{"compound": "Cu1 Si1 Y1", "space_group": "#129", "system": "gallium dopant on a silicon site (Ga(Si)), substituted fraction x = 1/8", "method": "HSE", "density of states within about 0.4 eV of the Fermi energy [states/eV per atom]": 0.268}
{"compound": "Ca2 Ga3 Pd4 Sn1", "space_group": "#115", "system": "neutral tin-on-palladium antisite defect (Sn(Pd)) (site 2 of 3), 30-atom supercell", "method": "r²SCAN+SOC", "density of states within about 0.4 eV of the Fermi energy [states/eV per atom]": 0.425}
{"compound": "Rb1 Sc1 Te2", "space_group": "#194", "system": "(11-20)-oriented surface, 10.6 Å thin film", "method": "r²SCAN", "calculated smallest direct gap [eV]": 1.260}
{"compound": "Eu1 Fe2 Si2", "space_group": "#139", "system": "(101)-oriented surface, 7.3 Å thin film", "method": "HSE", "remark": "doubtful: it includes the strain energy of another functional's geometry", "surface energy [J m-2]": 1.12}
{"compound": "GaAl5Sb6", "space_group": "Pmm2", "system": "neutral Sb vacancy (site 4 of 4), 48-atom cell, from the pure elements", "method": "r²SCAN+D3(BJ)", "remark": "doubtful", "formation energy E_f [eV]": 3.82}
{"compound": "triclinic IrTe2", "space_group": "P-1", "system": "(001) surface, 8.5 Å film", "method": "HISS", "remark": "doubtful: it includes the strain energy of another functional's geometry", "surface energy [J m-2]": 0.78}
{"compound": "Al6 C3 N2", "space_group": "#166", "system": "tungsten dopant on an aluminum site (W(Al)) (next to 1 N), substituted fraction x = 1/24", "method": "r²SCAN", "remark": "doubtful", "total magnetization of the cell [μ_B]": 0.093, "largest atomic spin magnetic moment [μ_B]": 0.045}
{"compound": "RhPt2Sn4", "space_group": "R-3m", "system": "(10-11) surface, 3.6 Å film", "method": "mBEEF", "calculated energy gap [eV]": 0.00}
{"compound": "Cd1 S4 Zn3", "space_group": "#8", "method": "HSE", "calculated energy gap [eV]": 2.87, "observed": "Cd0.25Zn0.75S (alloy, P63mc): band gap = 3.2 eV (film, optical absorption)"}
{"compound": "Ag2 In2 Se1 Te3", "space_group": "#5", "method": "GGA-PBEsol", "isotropic aggregate VS [km s⁻¹]": 1.554, "Debye temperature from elastic constants [K]": 164.9}
{"compound": "germanium disulphide", "space_group": "#137", "system": "cadmium dopant on a germanium site (Cd(Ge)), substituted fraction x = 1/8", "method": "r²SCAN+D3(BJ)", "remark": "doubtful", "ΔE_sub [eV]": 1.86}
{"compound": "Fe1 Ni1 Pd1 Pt1", "space_group": "#119", "system": "(100)-oriented surface, 3.8 Å thin film", "method": "HSE", "calculated energy gap [eV]": 0.00}
{"compound": "La1 Pd4 Zn8", "space_group": "#12", "system": "gallium dopant on a zinc site (Ga(Zn)) (14-fold site), substituted fraction x = 1/16", "method": "HSE", "density of states within about 0.4 eV of the Fermi energy [states/eV per atom]": 0.382}
{"compound": "Mg1 O7 Zn6", "space_group": "#8", "system": "neutral zinc vacancy (V(Zn)) (site 4 of 6), 28-atom cell, μi = μi(pure element)", "method": "BEEF-vdW", "remark": "doubtful: it includes the strain energy of another functional's geometry", "formation energy E_f [eV]": 5.42}
{"compound": "Co3 Fe2 Mn2", "space_group": "#139", "method": "GGA-PBEsol", "formation enthalpy [eV per atom]": 0.08}
{"compound": "In1 Ni2 Y1", "space_group": "#166", "method": "GGA-PBEsol", "volume [Å3/atom]": 17.2}
{"compound": "Cu1 In1 Y4", "space_group": "#11", "system": "scandium dopant on an yttrium site (Sc(Y)) (12-fold site), substituted fraction x = 1/16", "method": "DFT-LDA", "density of states within about 0.4 eV of the Fermi energy [states/eV per atom]": 1.069}
{"compound": "tetradymite Bi2Te2S", "system": "silicon dopant on a bismuth site (Si(Bi)), substituted fraction x = 1/14", "method": "r²SCAN+D3(BJ)", "ΔE_sub [eV]": 1.50}
{"compound": "Mg6 Pd5 Sn1", "space_group": "#71", "system": "(010)-oriented surface, 10.0 Å thin film", "method": "r²SCAN", "density of states within about 0.2 eV of the Fermi energy [states/eV per atom]": 0.338}
{"compound": "C15 NbCr2", "space_group": "#227", "method": "GGA-PBEsol", "density of states within about 0.4 eV of the Fermi energy [states/eV per atom]": 1.132}
{"compound": "Re3 S4 Ta1 Te4", "space_group": "#160", "system": "indium dopant on a tantalum site (In(Ta)), substituted fraction x = 1/4", "method": "GGA-PBEsol", "ΔE_sub [eV]": 2.44}
{"compound": "Au2 Cu4 Pt3", "space_group": "#12", "method": "EAM (force field)", "GH [GPa]": 50.48, "Young's modulus E in the Hill approximation [GPa]": 138.8, "Poisson's ratio (Hill)": 0.375, "longitudinal acoustic velocity (polycrystalline average) [km s⁻¹]": 3.885, "isotropic aggregate VS [km s⁻¹]": 1.736, "Debye temperature from elastic constants [K]": 244.4}
{"compound": "P11 Pt8 Sb1 Sr2", "space_group": "#1", "method": "PET-OMat-S (machine-learned potential)", "formation enthalpy [eV per atom]": -0.77}
{"compound": "Fe4 Ga1 Ge3", "space_group": "#146", "system": "neutral boron interstitial (B(i)), 32-atom supercell", "method": "GGA-PBEsol", "density of states within about 0.4 eV of the Fermi energy [states/eV per atom]": 0.811, "spin polarization near EF [%]": -44.29, "total magnetization of the cell [μ_B]": 17.12, "largest atomic spin magnetic moment [μ_B]": 1.607}
{"compound": "GaAl6P3As4", "space_group": "C2/m", "system": "Zn substituting for Al (next to 5 As and 1 P), 1 in 18", "method": "r²SCAN", "density of states within about 0.4 eV of the Fermi energy [states/eV per atom]": 0.347}
{"compound": "Fe14 Ge1 Zn1", "space_group": "#65", "method": "PBEsol+DMFT", "largest long-lived d-shell local moment in the paramagnetic state [μ_B]": 2.183, "largest unscreened (instantaneous) d-shell local moment [μ_B]": 2.533}
{"compound": "Au1 In1 Sn1 Zr1", "space_group": "#47", "system": "neutral gold vacancy (V(Au)), 32-atom supercell", "method": "HSE", "density of states within about 0.4 eV of the Fermi energy [states/eV per atom]": 0.341}
{"compound": "Ca3 La1 O12 Ti4", "space_group": "#6", "system": "nitrogen dopant on an oxygen site (N(O)) (site 4 of 8), substituted fraction x = 1/24", "method": "r²SCAN+D3(BJ)-ATM", "density of states within about 0.4 eV of the Fermi energy [states/eV per atom]": 0.166}
{"compound": "MgZn2P2", "space_group": "P-3m1", "system": "(11-20) surface, 9.8 Å film", "method": "r²SCAN", "calculated energy gap [eV]": 0.98}
{"compound": "Pt5 Zr3", "space_group": "#123", "system": "scandium dopant on a zirconium site (Sc(Zr)) (14-fold site), substituted fraction x = 1/12", "method": "HSE", "remark": "doubtful", "ΔE_sub [eV]": -0.10}
{"compound": "stibnite Sb2S3", "space_group": "Pnma", "system": "Cd substituting for Sb (3-fold site), 1 in 16", "method": "HSE06+D3(BJ)", "calculated widest gap in the density of states around EF [eV]": 1.630, "calculated E_LUMO − E_HOMO [eV]": 0.000, "observed": "undoped Sb2S3 (stibnite, Pnma): band gap = 1.72 eV"}
{"compound": "Co2Hf3Ge4", "space_group": "C2/m", "method": "HSEsol", "density of states within about 0.2 eV of the Fermi energy [states/eV per atom]": 0.354}